Computed values

Within PBE, intermetallic Zr$_2$ZnGa$_7$ in P4mm, No. 99 (non-spin-polarized) is found to have a volume of 18.0 Å³/atom. Within r2SCAN, the vanadium cobalt phosphide VCoP in Pnma, No. 62 is found to have a volume of 11.4 Å³/atom. Within r2SCAN, the lanthanum gold silicide La$_3$Au$_4$Si$_4$ in Pmmn, No. 59 is found to have a volume of 21.8 Å³/atom. Within r2SCAN+rVV10, Ba2TiSnS6 in P-3m1 is found to have a volume of 24.0 Å³/atom. RbNaS in P4/nmm was studied in r2SCAN, where its volume equals 28.0 Å³/atom. In the lab, it shows a volume of 27.78 Å³/atom (diffraction). Ca3CrN3 in R-3 was studied in r2SCAN, where its volume equals 15.4 Å³/atom. Measurements on Ca3CrN3 (Cmcm) find a volume of 15.72 Å³/atom (diffraction). VRh2Pd2 in Cmmm was studied in r2SCAN, where its volume equals 14.0 Å³/atom. YSbTe in P4/nmm, No. 129 was studied in PBE, where its volume equals 28.4 Å³/atom. Within r2SCAN+rVV10, the copper niobium sulfide CuNb$_3$S$_6$ in P6$_3$22, No. 182 is found to have a volume of 17.6 Å³/atom. Cs$_2$SnO$_2$S in Cmcm, No. 63 was studied in PBE, where its volume equals 26.0 Å³/atom. mercury sulfide in C2/c, No. 15 was studied in r2SCAN+rVV10, where its volume equals 24.3 Å³/atom. Experiment gives HgS (F-43m) a volume of 25.05 Å³/atom (diffraction). Within r2SCAN, bismuth sulfochloride in Pnma, No. 62 is found to have a volume of 27.2 Å³/atom. When BiSCl (Pnma) is measured, the volume is 25.79 Å³/atom (diffraction). Within r2SCAN+rVV10, the thallium mercury tin sulfide Tl$_2$HgSnS$_4$ in I-42m, No. 121 is found to have a volume of 25.5 Å³/atom. the potassium manganese palladium fluoride K$_2$MnPdF$_6$ in P2$_1$/c, No. 14 was studied in r2SCAN+U, where its volume equals 14.9 Å³/atom. the strontium silver arsenide SrAgAs in P6$_3$/mmc, No. 194 was studied in HSE06, where its volume equals 25.0 Å³/atom. Experimentally, it has a volume of 24.55 Å³/atom (diffraction). the silver barium oxide Ag$_2$BaO$_2$ in I4$_1$/amd, No. 141 was studied in PBE, where its volume equals 19.3 Å³/atom. Within r2SCAN+rVV10, cesium hexabromoplatinate in P-3m1, No. 164 is found to have a volume of 33.1 Å³/atom. Within r2SCAN, tetragonal KNa2MnH5 in I4/mcm, #140 is found to have a volume of 14.5 Å³/atom. Within r2SCAN, Cs2AgF5 in P4/mmm is found to have a volume of 22.6 Å³/atom. GaBS3 in Cc was studied in r2SCAN, where its volume equals 17.6 Å³/atom. Zn in P-3m1 was studied in r2SCAN, where its volume equals 14.7 Å³/atom. When Zn (P63/mmc) is measured, the volume is 15.21 Å³/atom (diffraction). the ytterbium zirconium oxide YbZrO$_3$ in Pnma, No. 62 was studied in r2SCAN, where its volume equals 12.9 Å³/atom. Within r2SCAN, YRhTe in Pnma is found to have a volume of 21.4 Å³/atom. SbAs3Se6 in P21 was studied in r2SCAN, where its volume equals 29.8 Å³/atom. Within r2SCAN, the lithium calcium manganese nitride Li$_5$Ca$_3$MnN$_6$ in R3, No. 146 is found to have a volume of 11.7 Å³/atom. Within r2SCAN, the barium strontium lead oxide Ba$_2$SrPb$_2$O$_7$ in Cc, No. 9 is found to have a volume of 16.5 Å³/atom. Sr5Sn2P6 in Pbam was studied in r2SCAN, where its volume equals 27.1 Å³/atom. the gadolinium chromium oxide GdCr$_4$O$_{12}$ in R3, No. 146 was studied in r2SCAN+U, where its volume equals 15.9 Å³/atom. RbAlO2 in Fd-3m was studied in r2SCAN, where its volume equals 16.1 Å³/atom. In experiments on RbAlO2 (Fd-3m), the volume is 15.47 Å³/atom (diffraction). Within r2SCAN+rVV10, LaAlTeO6 in P-31c is found to have a volume of 12.8 Å³/atom. Within r2SCAN, the scandium tungsten boride ScW$_4$B$_5$ in Cmcm, No. 63 is found to have a volume of 10.6 Å³/atom. Within r2SCAN, intermetallic LiBeAl$_2$ in Cmcm, No. 63 is found to have a volume of 15.0 Å³/atom.